DFT results

We ran r2SCAN meta-GGA on NaCl-type sodium iodide and found that its lattice parameter a is 6.458 Å. When it is measured, a = 6.47 Å.
We ran LAK on YCrO4 [I41/amd] and found that its lattice parameter a is 7.164 Å and its c is 6.297 Å. When it is measured, a = 7.089, c = 6.281 Å (zircon, 300 K, powder XRD).
When KZn4(BO3)3 [P2/c] is calculated with revTPSS, the lattice parameter a is 7.005 Å, the b lattice parameter is 5.029 Å, the c is 12.652 Å and the β is 93.77 degrees.
We ran DFT (PBE) on α-dysprosium sesquisulfide and found that its lattice parameter a is 7.313 Å, its b lattice parameter is 3.888 Å and its c is 15.200 Å. Experimentally, it has a = 10.609, b = 3.864, c = 10.429 Å (diffraction, on the paper's own axes).
We ran rev-vdW-DF2 on Tl4Ta2S11 [P-1] and found that its lattice parameter a is 7.783 Å, its b lattice parameter is 8.864 Å, its c is 13.321 Å, its unit-cell parameter α is 72.86 degrees, its β is 88.64 degrees and its γ is 85.97 degrees.
We ran PBE+D3 on CdSc2S4 [Fd-3m] and found that its lattice parameter a is 10.691 Å. Experimentally, it has a = 10.733 Å (spinel).
We ran r2SCAN meta-GGA on B2 MgAg and found that its lattice parameter a is 3.299 Å. Experimentally, MgAg (Pm-3m) has a = 3.287 Å (CsCl type (B2)).
When thallium titanyl phosphate [Pna21] is calculated with RPBE, the lattice parameter a is 13.313 Å, the b lattice parameter is 6.668 Å and the c is 10.815 Å. Measurements on TlTiO(PO4) (Pna21) find a = 12.906, b = 6.468, c = 10.519 Å (293 K, diffraction, on the paper's own axes).
When Li2MoO3(TeO3) [P21/c] is calculated with optB86b-vdW, the lattice parameter a is 5.370 Å, the b lattice parameter is 13.057 Å, the c is 8.447 Å and the β is 124.84 degrees.
We ran vdW-DF2 on wurtzite indium mononitride [P63mc] and found that its lattice parameter a is 3.652 Å and its c is 5.931 Å. As measured, it has a = 3.533, c = 5.693 Å (hexagonal).
We ran revPBE+D3 on monoclinic zinc tungsten oxide and found that its lattice parameter a is 4.700 Å, its b lattice parameter is 5.773 Å, its c is 4.943 Å and its β is 90.63 degrees. Experiment gives it a = 4.689 Å (single crystal, 293 K, single-crystal X-ray diffraction, on the paper's own axes).
When wakefieldite (yttrium vanadate) is calculated with HSEsol, the lattice parameter a is 7.066 Å and the c is 6.214 Å. As measured, it has a = 7.105, c = 6.29 Å (wakefieldite).
We ran optB88-vdW on CaZn2 [Imma] and found that its lattice parameter a is 4.540 Å, its b lattice parameter is 7.299 Å and its c is 7.533 Å. Experimentally, it has a = 4.591, b = 7.337, c = 7.667 Å (on the paper's own axes).
When Heusler Ni2NbSn is calculated with HSE06 hybrid DFT, the lattice parameter a is 6.132 Å. In the lab, it shows a = 6.157 Å (experimental value quoted from Waki et al.).
We ran optB88-vdW on bismuth copper selenium oxide [P4/nmm] and found that its lattice parameter a is 3.951 Å and its c is 9.096 Å. In the lab, it shows a = 3.927, c = 8.928 Å (tetragonal ZrCuSiAs type, ceramic, 300 K, powder XRD).
We ran PBE+D3 on La3Te4 [I-43d] and found that its lattice parameter a is 9.548 Å. In the lab, it shows a = 9.626 Å (cubic Th3P4 type, 300 K, powder XRD Rietveld).
When rock-salt ytterbium(III) phosphide is calculated with revPBE, the lattice parameter a is 5.667 Å. Measurements on it find a = 5.554 Å (NaCl type).
When lutetium lithium fluoride [I41/a] is calculated with vdW-DF3-opt2, the lattice parameter a is 5.130 Å and the c is 10.562 Å. Experimentally, it has a = 5.126, c = 10.53 Å (scheelite, single crystal).
We ran vdW-DF2 on V2CAs MAX phase and found that its lattice parameter a is 3.204 Å and its c is 11.538 Å. When it is measured, a = 3.11, c = 11.3 Å (MAX phase).
We ran rev-vdW-DF2 on Zn2MoO4(SeO3) [P21] and found that its lattice parameter a is 5.164 Å, its b lattice parameter is 8.357 Å, its c is 7.262 Å and its β is 99.07 degrees.
We ran HSE06 hybrid DFT on CdP4 [P21/c] and found that its lattice parameter a is 5.291 Å, its b lattice parameter is 5.173 Å, its c is 7.639 Å and its β is 99.23 degrees. When it is measured, a = 5.27, b = 5.19, c = 7.66 Å (X-ray diffraction, on the paper's own axes).
We ran DFT (PBEsol) on cotunnite-type tin dichloride and found that its lattice parameter a is 7.685 Å, its b lattice parameter is 4.311 Å and its c is 9.265 Å. Experimentally, SnCl2 (Pnma) has a = 7.793, b = 4.43, c = 9.207 Å (diffraction, on the paper's own axes).
We ran optB88-vdW on Ga2SnGeS6 [Fdd2] and found that its lattice parameter a is 7.268 Å, its b lattice parameter is 45.546 Å and its c is 11.687 Å. Experimentally, Ga2SnGeS6 (Fdd2) has a = 7.229, b = 45.366, c = 11.607 Å (298 K, diffraction, on the paper's own axes).
We ran PBE+D3 on Nb5Ga3 [I4/mcm] and found that its lattice parameter a is 10.241 Å and its c is 5.014 Å. Measurements on it find a = 10.32, c = 5.06 Å (W5Si3 type).
We ran DFT (PBEsol) on defect chalcopyrite zinc selenogallate and found that its lattice parameter a is 5.508 Å. Experimentally, it has a = 5.496, c = 10.99 Å (defect chalcopyrite, 298 K, structure assignment uncertain).
We ran optB86b-vdW on half-Heusler MnNiSb [F-43m] and found that its lattice parameter a is 5.869 Å. In experiments on it, a = 5.929 Å (C1_b).
We ran DFT (PBE) on IrGe [Pnma] and found that its lattice parameter a is 5.607 Å, its b lattice parameter is 3.606 Å and its c is 6.337 Å. Experiment gives it a = 5.611, b = 3.49, c = 6.281 Å (diffraction, on the paper's own axes).
We ran vdW-DF-cx on cubic cobaltosic oxide and found that its lattice parameter a is 8.013 Å. When it is measured, a = 8.07 Å (spinel).
When rock-salt barium monoselenide [Fm-3m] is calculated with vdW-DF-cx, the lattice parameter a is 6.565 Å. In the lab, BaSe (Fm-3m) shows a = 6.62 Å (rock-salt).
When NiSO4·H2O [C2/c] is calculated with revTPSS, the lattice parameter a is 6.769 Å, the b lattice parameter is 7.782 Å, the c is 7.433 Å and the β is 116.54 degrees. In experiments on it, a = 6.829, b = 7.605, c = 7.463 Å (monoclinic kieserite type (alpha), single crystal, 293 K, C2/c setting, single-crystal XRD, on the paper's own axes).
We ran r2SCAN meta-GGA on chalcopyrite cadmium tin diphosphide [I-42d] and found that its lattice parameter a is 5.929 Å and its c is 11.600 Å. When CdSnP2 (I-42d) is measured, a = 5.9, c = 11.52 Å.
When wurtz-stannite AgCd2GaS4 is calculated with SCAN, the lattice parameter a is 8.146 Å, the b lattice parameter is 6.906 Å and the c is 6.616 Å. Experimentally, AgCd2GaS4 (Pmn21) has a = 8.139, b = 6.939, c = 6.601 Å (on the paper's own axes).